Simulation summary

AM05 predicts that a two-dimensional structure of SnInBiTe$_4$ (+3% uniaxial strain along a shortest lattice vector) (remark: doubtful) has an ionization energy of 5.1 eV. SevenNet-0 (machine-learned potential) predicts that cubic Sn$_2$Ge in Fm$\bar{3}$m, cubic has an elastic constant C11 of 41.42 GPa, an elastic constant C12 of 37.37 GPa and an elastic constant C44 of -4.78 GPa. LMBJ gives triclinic C$_4$H$_8$N$_3$O$_4$P in P1, triclinic (remark: doubtful) a mean electron mass of 7.62 m_e. HISS gives trigonal Hg$_2$BeTe$_3$ in P$\bar{3}$m1, trigonal a volume of 25 Å³/atom. HSE06 predicts that tetragonal AgPtCuAl$_5$ in P4mm, tetragonal (+1.5% uniaxial strain along [001]) has a density of states within about 0.2 eV of the Fermi level of 0.256 states/eV per atom. LDA predicts that tetragonal GaAlS$_2$ in I4/mcm, tetragonal has a volume of 19 Å³/atom. HLE17 gives tetragonal ScFe$_2$CoC in P4/mmm, tetragonal a theoretical band gap of 0.0 eV. v2-sregTM gives Nb2ReS4Se2 in P3m1, No. 156 (remark: doubtful) a net moment of 0.1 μB/atom. MACE-MPA-0 (machine-learned potential) gives Hg4SeS in R-3m a volume of 25 Å³/atom. LDA gives a 2D slab of Hf3TeSeS4 (remark: doubtful) a mean electron mass of 0.34 m_e. PET-OMat-S (machine-learned potential) gives cubic Cr$_4$AgZnSe$_8$ in F$\bar{4}$3m, cubic a lowest optical phonon at the zone centre (negative if imaginary) of 79.73 cm⁻¹. r2SCAN gives tetragonal IrCuZnGa in I$\bar{4}$m2, tetragonal (+2.4% biaxial strain in the (001) plane, other dimensions held) a mean distance to the nearest neighbour of 2.676 Å, a shortest distance from Zn to its first shell of neighbours of 2.676 Å and a longest distance from Zn to its first shell of neighbours of 2.767 Å. LDA predicts that tetragonal RuCoSi in P4/nmm, tetragonal has a net moment of 0.0 μB/atom. HSE06 predicts that monoclinic Cs$_4$CuHgAs$_2$ in C2/m, monoclinic has a density of states within about 0.2 eV of the Fermi level of 0.467 states/eV per atom. SCAN+rVV10 gives GaSCl in Amm2 (+0.75% biaxial strain in the (001) plane) a mean electron mass of 0.31 m_e. r2SCAN gives Sr2CaGa2P4 in P1 (+1% uniaxial strain along [100]) a theoretical smallest direct gap of 1.546 eV. r2SCAN gives tetragonal Hf$_2$CoIn in P4/mmm, tetragonal (spins alternating (100) planes) a density of states within about 0.4 eV of the Fermi level of 0.750 states/eV per atom and a largest spin moment on one atom of 1.312 μB. HSE06 predicts that rhombohedral MgHg$_2$ZnTe$_4$ in R3m, rhombohedral has a density of states within about 0.2 eV of the Fermi level of 0.349 states/eV per atom. PBEsol predicts that rhombohedral ScGaN$_2$ in R$\bar{3}$m, rhombohedral has a volume of 10 Å³/atom. MACE-MPA-0 (machine-learned potential) gives CsAuHgSe2 in Cmme an energy of formation of -0.6 eV/atom. r²SCAN50 gives trigonal Zn$_6$STe$_5$ in P3m1, trigonal a theoretical smallest direct gap of 3.854 eV. HSE12s predicts that orthorhombic Mg$_6$Pd$_2$AlGa in Pmm2, orthorhombic (+0.5% uniaxial strain along [010]) has a density of states within about 0.2 eV of the Fermi level of 0.312 states/eV per atom and a uniaxial stress, positive in tension of 0.428 GPa. HSE06 predicts that rhombohedral La$_3$Au$_3$AsP$_2$H$_3$ in R3, rhombohedral has a theoretical smallest direct gap of 0.813 eV and a hole mass (harmonic mean over directions) of 0.239 m_e. HSE06 predicts that MgGeO3 in Pbca has a volume of 11 Å³/atom. Experiment gives MgGeO3 (C2/c) a volume of 10.88 Å³/atom (293 K, diffraction).